revPBE predicts that a rock-salt hafnium nitride(001) slab (Fm$\bar{3}$m) (9.1 Å thick) (remark: doubtful: it includes the strain energy of another functional's geometry) has a surface energy per unit area of 1.46 J/m^2.

r2SCAN meta-GGA predicts that the (10-11) surface of T2-MgAl2C2 (P-3m1) (10.5 Å film) has an electron affinity of 1.77 eV.

DFT (PBEsol) gives a L10 CoPt(110) slab (7.5 Å thick) an average nearest-neighbor distance of 2.539 angstrom, a film thickness measured between the outermost atomic centers of 5.613 angstrom and a shortest interatomic distance of 2.521 angstrom.

PW91 gives a Ga dopant on a Si site (next to 6 Mn and 3 Nb) in MnNbSi (P$\bar{6}$2m) (with 16.7% gallium) a N(E) within ~0.4 eV of E$_{F}$ of 0.759 states/eV per atom, a spin polarization P close to the Fermi level of 20.68 %, a net μ$_{spin}$ per cell of 2.934 μ_B and a highest spin magnetic moment among all atomic sites of 0.577 μ_B.

SevenNet-l3i5 (machine-learned potential) gives ordered In$_{0.5}$Ga$_{0.5}$Te$_{0.5}$Se$_{0.5}$ (P2/m) a Θ$_{D}$ (elastic) of 185.9 K.

PBE+D3 predicts that a neutral Se vacancy (site 1 of 5) in In6Se5S (Cm) (36-atom cell, from the pure elements) (remark: doubtful: it includes the strain energy of another functional's geometry) has an energy of formation of 2.13 eV.

Experiment gives BiSb (R-3m) a density of 8.392 g/cm³ (284.15 K, specific gravity of Bi-Sb alloy). DFT (PBEsol) gives bismuth antimonide (Pm$\bar{3}$m) a crystallographic density D$_{x}$ of 9.769 g/cm³, an average nearest-neighbor distance of 3.318 angstrom, an average distance between Sb and its 8 nearest neighbours of 3.318 angstrom and an average distance between Bi and its 8 nearest neighbours of 3.318 angstrom.

r2SCAN+D3(BJ) gives a sheet of In3Se2S (Cm) (1 layer) an energy of cleavage of 0.26 J/m^2.

DFT (PBE) gives HfZrO4 (P-4m2) (under +2.4% of biaxial strain in the (001) plane) an a-axis lattice constant of 3.698 angstrom and a lattice parameter c of 5.217 angstrom.

DFT (PBEsol) predicts that a neutral vacant Se site in MgPbSeTe (R3m) (supercell of 28 atoms) has a mean radial displacement of the defect's first coordination shell (positive outward) of -0.019 angstrom and a maximum host-atom displacement of 0.347 angstrom.

When MnSi0.5Ge0.5 (alloy, B20 cubic chiral, P213) is measured, the saturation moment per atom is 0.5 μB (high-field magnetization). DFT (PBE) predicts that ordered MnSi$_{0.5}$Ge$_{0.5}$ (P2$_{1}$) has a net magnetization of 0.51 μB/atom.

DFT (PBE) predicts that a rock-salt rubidium fluoride(001) slab (Fm$\bar{3}$m) (8.6 Å thick) has an average nearest-neighbor distance of 2.844 angstrom, a film thickness measured between the outermost atomic centers of 5.728 angstrom and a shortest interatomic distance of 2.824 angstrom.